DFT results

Pd-Cu-Ag compound Pd2Cu2Ag3 (space group #8), under biaxial strain of +3% in the (010) plane, other dimensions fixed by DFT-r2SCAN → mean distance to the nearest neighbour 2.753 Å, shortest distance from Cu to its first shell of neighbours 2.700 Å, longest distance from Cu to its first shell of neighbours 3.073 Å
C29H23OP (space group #9), P = 2 GPa by DD-r²SCANH → calculated smallest direct gap 5.665 eV
UPd2Si2 (uranium palladium silicide) (space group #139) by MS1 → volume 16.4 Å³/atom; vs measured: volume 17.67 Å³/atom (diffraction)
Ru4O5 (ruthenium oxide) (space group #63) by DFT-PBEsol → lowest optical phonon at the zone centre (negative if imaginary) -162.4 cm⁻¹
tetragonal bilayer Ruddlesden–Popper La3Ni2O7 by DFT-PBEsol → density of states within about 0.4 eV of the Fermi level 0.234 states/eV per atom, spin polarisation near the Fermi level -16.12 %, largest spin moment on one atom 0.250 μB; vs measured: La3Ni2O7 (Cmcm): ordered moment 0.66 μB (powder, for Ni, 4 K, muon spin rotation)
Fe-Co-Pd-Ni compound Fe6Co3PdNi2 (space group #123) by DFT-HSE06 → calculated band gap 0.00 eV
C5FeO5 (space group #15), P = 1.5 GPa by r²SCAN+D3(BJ) (remark: doubtful) → shortest distance from O to its first shell of neighbours 1.139 Å, change in volume -9.607 %
Zr3Rh2PdAlIn2 (space group Amm2), +1% biaxial strain in the (001) plane by DFT-HSE06 → density of states within about 0.2 eV of the Fermi level 0.400 states/eV per atom, energy relative to the unstrained cell 2.282 meV/atom, mean in-plane stress, positive in tension 1.997 GPa
LuPt3Ge (space group P4mm) by DFT-HSE06 → lowest optical phonon at the zone centre (negative if imaginary) 77.84 cm⁻¹
SnSiO3 (space group #13) by DFT-r2SCAN → energy of formation -2.34 eV/atom
MoP2 (molybdenum phosphide) (space group #12), [001] axis strained uniaxially by +2.4% by OFR2 → density of states within about 0.2 eV of the Fermi level 0.229 states/eV per atom
WZnAl2 (space group Pmm2) by PET-OMAD-S (machine-learned potential) → bulk modulus 136 GPa
C16H28N2O2Hg (space group #5) by r²SCAN+D3(BJ) → volume 8.7 Å³/atom
Ti-W-Co compound Ti5WCo4 (space group #123) by DFT-PBEsol → volume 13.2 Å³/atom
Cu2FeAlO4 (copper iron aluminum oxide) (space group #164) by WC → net moment 0.12 μB/atom
Ti3VCrN5 (titanium vanadium chromium nitride) (space group #160) by MGGAC → density of states within about 0.2 eV of the Fermi level 0.418 states/eV per atom, spin polarisation near the Fermi level 1.73 %, largest spin moment on one atom 2.487 μB